formula  symmetry  system  theory  remark  result  measured
SrGe2  P-3m1  -  revTPSS  -  unit cell dimension a 4.128 angstrom; c-axis lattice parameter 5.090 angstrom  a = 4.104, c = 5.165 Å (diffraction)
A15 Ti3Au  -  -  BLYP  -  unit cell dimension a 5.171 angstrom  a = 5.094 Å (A15)
Na2Ga2GeS6  Fdd2, #43  -  HSE06 hybrid DFT  -  calculated min. direct gap 3.88 eV  band gap 3.1 eV
Dy3Ga5O12  Ia-3d  -  HSEsol  -  optical dielectric constant 3.70  -
CaCu5-type LaNi5  P6/mmm, #191  -  r2SCAN meta-GGA  -  cohesive energy per atom 4.75 eV per atom  -
LuFe2O4  R-3m, #166  -  DFT (PBEsol)  -  Fe spin moment 3.29 Bohr magnetons  -
6H-B phase of Ba3NiSb2O9  -  -  revPBE+D3  -  unit cell dimension a 5.821 angstrom; c-axis lattice parameter 14.418 angstrom  a = 5.837, c = 14.392 Å (diffraction)
fluorite EuF2  -  -  RPBE  -  magnetic moment per atom 2.33 μB per atom  -
Cu3N  Pm-3m  -  B3LYP  -  maximum phonon frequency at Γ with the non-analytical term correction 633 cm⁻¹; zone-centre longitudinal optic mode frequency 633 cm⁻¹  -
Zr2InC MAX phase  -  -  DFT (PBE)  -  effective isotropic shear modulus μ 83.2 GPa; E_iso 202 GPa; Poisson's ratio of a randomly oriented polycrystal 0.216; elastic stiffness c11 250 GPa; elastic stiffness c12 62.3 GPa; elastic stiffness c13 57.7 GPa  -
NdVO4  I41/amd  -  r2SCAN meta-GGA  -  mean atomic volume 14.5 Å^3/atom  volume 14.39 Å³/atom (diffraction)
tetragonal TlS  I4/mcm, #140  geometry optimized at the r²SCAN+rVV10 level  r2SCAN0  -  calculated band gap 1.87 eV  band gap 0.9 eV
defect chalcopyrite ZnGa2Se4  -  -  PBE0  -  calculated min. direct gap 3.13 eV  band gap 2.2 eV (defect chalcopyrite, 298 K, approximate)
Ce15B8N25  R-3c, #167  -  PBE0  -  heat of formation -1.43 eV per atom  -
BaSn5  P6/mmm, #191  -  r2SCAN meta-GGA  -  unit cell dimension a 5.395 angstrom; c-axis lattice parameter 7.233 angstrom  a = 5.37, c = 7.097 Å (hexagonal, single crystal, 300 K, single-crystal X-ray diffraction)
Ti4Ni2O  Fd-3m, #227  -  BEEF-vdW  -  unit cell dimension a 11.360 angstrom  a = 11.3 Å (E9_3)
Bi2MnTe4  R-3m  -  SCAN  -  elastic stiffness c33 24.6 GPa; elastic stiffness c44 13.7 GPa; elastic stiffness c66 21.2 GPa  -
pyrite-type RuS2  Pa-3, #205  -  HSE06 hybrid DFT  -  heat of formation -0.81 eV per atom  formation enthalpy -205.9 kJ/mol (cubic, 298 K)
orpiment (As2S3)  P21/c  -  vdW-DF-cx  -  longitudinal sound velocity 3.51 km/s; transverse speed of sound 2.16 km/s; Debye temperature 237 K  As2S3 (amorphous): longitudinal speed of sound 2.6 km/s (298 K), transverse speed of sound 1.49 km/s (290 K), Debye temperature 171 K (from elastic constants, sound velocities)
Ba2GdInTe5  Cmc21  -  vdW-DF3-opt2  -  calculated band gap 0.57 eV  -
GdAgGe  P-62m, #189  -  HSEsol  -  Debye temperature 308 K  -
spessartine garnet Mn3Al2Si3O12  -  -  B3LYP  -  bulk elastic modulus 168 GPa  bulk modulus 171.8 GPa (spessartine, isothermal, powder XRD compression)
orthorhombic LiGaSe2  -  -  HSE06+D3  -  calculated band gap 3.39 eV  band gap 3.34 eV (single crystal, 298 K)
rock-salt ThC  Fm-3m, #225  -  r2SCAN+rVV10  -  unit cell dimension a 5.348 angstrom  a = 5.346 Å (fcc)
YCu2  Imma, #74  -  MACE-MPA-0 (a learned potential that was trained on PBE), at its own relaxed structure and not DFT's  -  heat of formation -0.27 eV per atom  -
α-Bi2Mo3O12  -  -  B3LYP  -  static εr 21.3  static permittivity 19 (ceramic, at microwave frequency)
LiSrAlF6  P-31c, #163  -  HSE06 hybrid DFT  -  calculated min. direct gap 9.72 eV  optical gap 10.4 eV (optical absorption edge)
cubic BaTiO3  Pm-3m  -  MACE-MPA-0 (a learned potential that was trained on PBE), at its own relaxed structure and not DFT's  -  mean atomic volume 13.1 Å^3/atom  volume 12.86 Å³/atom (diffraction)
FeGe(OH)6  P1, #1  -  r2SCAN0  -  calculated band gap 4.54 eV  -
Na2CdGe2Se6  Cc  -  revPBE+D3  -  heat of formation -0.58 eV per atom  -
Ba2SmInSe5  Cmc21, #36  -  r2SCANh  4f levels left out  calculated min. direct gap 2.12 eV  -
α-CuN3  -  -  optB88-vdW  -  heat of formation 0.53 eV per atom  formation enthalpy 66.7 kcal/mol, or 0.723 eV/atom (298 K, azide)